DFT results

crystal, symmetry, system, theory, remark, computed lowest direct band-gap energy E_dir [eV], experimental value
orthorhombic SnHf2GeO8, Cmmm, -0.5% (001) biaxial strain, PBEsol, -, 1.960, -
monoclinic ordered Ga0.25Al0.75N, Pm, +2% (010) biaxial strain, PBE+D4, -, 3.164, "Ga0.25Al0.75N (alloy, wurtzite, P63mc): band gap 5.25 eV (film, 300 K, deep-UV photoluminescence)"
cubic TiBaO3, -, -, HSE06, -, 3.239, "band gap 3.41 eV (thermal gap from high-temperature equilibrium conductivity (above 600 C), conductivity minimum vs PO2)"
tetragonal TiZrBa2O6, P4/mmm, -, HSE06, -, 3.748, -
hexagonal AgLa3SiS7, P63, -, HSE06, -, 2.983, -
trigonal SnMoSi, P3212, -2% (0001) biaxial strain, PBEsol, -, 0.466, -
CuGaSeTe, I212121, +1% biaxial strain in the (001) plane, HSE06+D3(BJ)-ATM, -, 1.270, "CuGaSeTe (I-42d): band gap 1.4 eV (film, optical transmittance and reflectance)"
Li2TaNbO6, Pmm2, +3.6% shear strain between [010] and [001], HSE06@PBE, -, 3.980, -
CdZn2S3, P3m1, -, PBE, -, 1.399, -
tetragonal HfSiO4, I41md, under an applied pressure of 15 GPa, PBE, -, 3.283, -
Na2Bi2S3Se, Imm2, +1.6% uniaxial strain along [001], PBEsol, "doubtful: the k-points may have missed a band edge, or a crossing of bands", 0.847, -
tetragonal ordered Mg0.5Zn0.5Cl2, I41/amd, -, HSE06@PBE, -, 2.840, -
orthorhombic AuRbSe, Cmcm, "(001) plane strained biaxially by +4.5%, remaining dimensions unchanged", GW (G0W0@PBE), -, 3.229, -
ordered WS0.5Se1.5, -, nanosheet, HSE03, -, 1.913, -
cubic NaKSe, F-43m, -, HSE06@PBE, -, 2.888, -
WCu2S4, -, nanosheet, HSE06, -, 2.761, -
hexagonal ordered In0.5Al0.5N, P-6m2, -, GW (G0W0@PBE), -, 1.914, "In0.5Al0.5N (alloy, wurtzite, P63mc): optical gap 2.56 eV (film, sputtered on sapphire, degenerate n-type 10^20-10^21 cm-3, Burstein-Moss shifted)"
Sr2TiSnO6, P4/mmm, -, HSE06, -, 3.798, -
orthorhombic LaSO, Cmce, "(001) plane strained biaxially by -2.25%, remaining dimensions unchanged", HSE06@PBE, -, 3.181, -
rhombohedral ordered Mg0.5Zn0.5Te, R3m, -, TASK, -, 2.738, -
rhombohedral ZnSiN2, R3m, +1.6% (0001) biaxial strain, PBE0@PBE, -, 2.545, -
tetragonal Sc2YLaO6, I-42m, +0.5% (110) biaxial strain, LDA, -, 3.143, -
diamond cubic Si, -, -, HSE06, -, 3.311, smallest direct gap 3.4 eV (300 K)
trigonal AgLaOS, P3m1, "+3.6% [1-100] uniaxial strain, lateral dimensions fixed", PBEsol, doubtful: the gap is so narrow that the bands may be crossed or inverted, 0.067, -